First-principles data

Compound	Symmetry	Method	Remark	Top optical phonon [cm-1]	experiment
W2Li2O7	P-1, No. 2	HSE	without LO-TO splitting	1010	highest zone-centre phonon 966 cm⁻¹ (powder, Raman spectroscopy)
Na3ErI6	C2	r2SCAN+rVV10	without LO-TO splitting	169	-
ZnCd4S5	R3m, No. 160	r²SCAN	without LO-TO splitting	325	-
BaCdSbF	P4/nmm	HSEsol	without LO-TO splitting	234	-
WSnO4	Pna21, No. 33	r²SCAN	without LO-TO splitting	974	WSnO4 (Pnna): highest zone-centre phonon 778 cm⁻¹ (powder, micro-Raman spectroscopy)
Al2Sm2SrO7	I4/mmm, No. 139	r²SCAN	without LO-TO splitting	721	-
triclinic CaGe2O5	-	r2SCANh	without LO-TO splitting	896	-
BiInO3	Pna21	r2SCANh	without LO-TO splitting	612	-
Dion–Jacobson layered perovskite Nb3Ca2RbO10	-	r²SCAN	without LO-TO splitting	938	-
SnLi2TeO6	Pnn2, No. 34	HSE	without LO-TO splitting	798	-
barite-type RbBF4	-	HSE	without LO-TO splitting	1180	-
GaScO3	P63cm, No. 185	r2SCAN+rVV10	without LO-TO splitting	724	-
TaFeMn2O6	R3, No. 146	r2SCAN+U	without LO-TO splitting	780	-
Bi2W2O9	Pbcn	r2SCANh	without LO-TO splitting	1047	-
Ga3BN4	Cm, No. 8	r²SCAN	without LO-TO splitting	825	-
MoGd2O6	C2/c, No. 15	r²SCAN	without LO-TO splitting	867	-
VCrMgO4	Imma, No. 74	r2SCAN+U	without LO-TO splitting	678	-
SrZnB2O5	C2	r2SCANh	without LO-TO splitting	1382	-
MoIn2O6	P321, No. 150	r2SCANh	without LO-TO splitting	821	-
calcite-type AlBO3	-	HSE	without LO-TO splitting	1285	-
AlLu3O6	Cmc21, No. 36	r2SCAN+rVV10	without LO-TO splitting	774	-
wurtzite-stannite CdCu2GeS4	Pmn21, No. 31	r²SCAN	without LO-TO splitting	388	highest zone-centre phonon 388 cm⁻¹ (powder, 295 K, micro-Raman)
Ta2Sr5O10	Cmc21, No. 36	r2SCANh	without LO-TO splitting	827	-
ν-DyBO3	-	r2SCAN0	without LO-TO splitting	1409	-